Computed values

- NbSeTe (P6₃mc, hexagonal): LDA (remark: doubtful: it includes the strain energy of another functional's geometry) E_form -0.63 eV per atom
- Hf₂ZrNb₂N₅ (R3m, rhombohedral): PBEsol mean atomic volume 11.1 Å³ per atom
- In₂SeS (P3m1, trigonal): PBE+D3(BJ) computed VBM–CBM gap 0.49 eV
- TaNbW₂S₄Se₄ (P-6m2, hexagonal), -0.8% biaxial strain in the (0001) plane: PBE+D3(BJ) εzz (z normal to the (0001) plane) 0.157 %
- CaF2-type CoSi₂, at 12 GPa: LDA mean atomic volume 11.7 Å³ per atom; vs observed: CoSi2 (Fm-3m) at ambient pressure: volume 12.87 Å³/atom (diffraction)
- Zr₄VC₅ (R-3m, rhombohedral), +0.75% biaxial strain in the (0001) plane: PET-MAD-S 1.6 (machine-learned potential) total energy per atom referenced to zero strain 2.087 meV per atom, mean biaxial stress (tension positive) 3.609 GPa
- CdZnTe₂ (P3m1, trigonal): PBE second-order elastic constant C33 76.12 GPa, second-order elastic constant C44 13.84 GPa, isotropic Poisson ratio (VRH) 0.313, speed of sound (longitudinal, polycrystalline) 3.302 km s⁻¹, S-wave velocity of the polycrystalline material 1.721 km s⁻¹, Debye temperature (elastic) 179.1 K
- Hg₂AsI (R3m, rhombohedral): PET-MAD-S 1.6 (machine-learned potential) polycrystalline shear modulus in the Voigt-Reuss-Hill approximation 7.62 GPa, VRH Young's modulus 20.89 GPa, second-order elastic constant C11 54.23 GPa, second-order elastic constant C12 31.42 GPa, second-order elastic constant C13 10.13 GPa, second-order elastic constant C33 39.95 GPa
- CaPbNb₂O₆ (P4/mmm, tetragonal): SevenNet-l3i5 (machine-learned potential) mean atomic volume 13.5 Å³ per atom
- Ag2S (Cmcm), +1.5% uniaxial strain along [100]: PBEsol mean atomic volume 19.2 Å³ per atom; vs observed: unstrained Ag2S (P21/c): volume 18.93 Å³/atom (diffraction)
- SrH4O3 (Pmc21), +0.8% biaxial strain in the (100) plane: optB88-vdW conduction-band effective mass 0.49 m_e
- BiI₃ (P-3, trigonal), +2.4% biaxial strain in the (0001) plane: HSE06@PBE computed VBM–CBM gap 3.04 eV; vs observed: unstrained BiI3 (R-3): band gap 1.67 eV